DFT results

r2SCAN+rVV10 run on ZnRh2Si2 (space group #127) finished: DOS near E_F (about ±0.2 eV) = 0.382 states/eV per atom
MACE-MPA-0 (machine-learned potential) run on GaZnTiCa (space group #216) finished: atomic volume = 19.5 Å^3/atom
r2SCAN+rVV10 run on ScPdCu4 (space group F-43m) finished: DOS near E_F (about ±0.4 eV) = 0.520 states/eV per atom
HSE06 run on Cs3O4F (space group I4/mmm) (remark: without LO-TO splitting) finished: top zone-centre optical mode = 1271 cm^-1
N12 run on NbAs2 (space group #12), biaxial ε_∥ = -3%, (100) plane (remark: without LO-TO splitting) finished: top zone-centre optical mode = 323 cm^-1; vs lab value: unstrained NbAs2 (monoclinic, C2/m): highest zone-centre phonon 300 cm⁻¹ (single crystal, 10 K, polarized Raman scattering)
LDA run on Sc6Mg2O (space group #225) finished: atomic volume = 19.4 Å^3/atom
PBEsol run on SrMgAu2Zn2 (space group P-3m1) finished: bulk modulus K = 66 GPa
r2SCAN0 run on AlN (space group #160), pressure: 2.5 GPa finished: calculated lowest direct band-gap energy E_dir = 6.866 eV; vs lab value: AlN (F-43m): smallest direct gap 5.93 eV (film, spectroscopic ellipsometry)
PET-OMAD-S (machine-learned potential) run on La2PdZn2 (space group C2/m) finished: frequency of the highest optical mode at Γ in the computed cell = 252.2 cm^-1
BEEF-vdW run on VFeO3 (space group R3c) finished: atomic volume = 10.2 Å^3/atom
LDA run on CuZn2 (space group #129), biaxial ε_∥ = -1.2%, (001) plane finished: DOS near E_F (about ±0.2 eV) = 0.213 states/eV per atom
MEAM (force field) run on NiCo3Mn4 (space group #123) finished: softest optical mode frequency at q = 0 (negative if unstable) = 97.84 cm^-1
PET-OMat-S (machine-learned potential) run on TiTaC (space group #8) finished: atomic volume = 13.5 Å^3/atom
PBEsol run on ZnLaAsO (space group #166) finished: bulk modulus K = 92 GPa
r2SCAN+D3(BJ) run on Sr3Bi2O4Te2 (space group R-3m) finished: electron effective mass m* = 0.48 m0
r2SCAN run on Pt2Cu (space group P63/mmc) finished: c-axis resistivity scaling figure of merit (ρ_0λ) = 7.669 10⁻¹⁶ Ω m²
SevenNet-0 (machine-learned potential) run on β-MoGe2 (space group I4/mmm), -1.6% uniaxial strain along [001] finished: softest optical mode frequency at q = 0 (negative if unstable) = 106.0 cm^-1
r2SCAN+SOC run on Mn3Nb2V (space group #123) finished: DOS near E_F (about ±0.2 eV) = 0.318 states/eV per atom
r2SCAN run on AuKGe2 (space group #123) finished: formation enthalpy = 0.31 eV/atom
r2SCAN run on L12 Co3Cr (space group #221) finished: formation enthalpy = 0.28 eV/atom
HSE06 run on BSiAsN4 (space group #146) finished: calculated lowest direct band-gap energy E_dir = 5.746 eV
HSE06 run on PbCl2 (space group #11), ε_biax = +1.5% in the (100) plane, all other strains zero finished: softest optical mode frequency at q = 0 (negative if unstable) = 29.47 cm^-1
Stillinger-Weber (force field) run on Cd6S4SeTe (space group #156) finished: bulk modulus K = 57 GPa
PBEsol on HSE06 bands + spin-orbit coupling run on graphane (CH) (space group #164) finished: μ_p at 300 K (isotropic average) = 418.6 cm² V⁻¹ s⁻¹, μ_h,ab (300 K) = 627.8 cm² V⁻¹ s⁻¹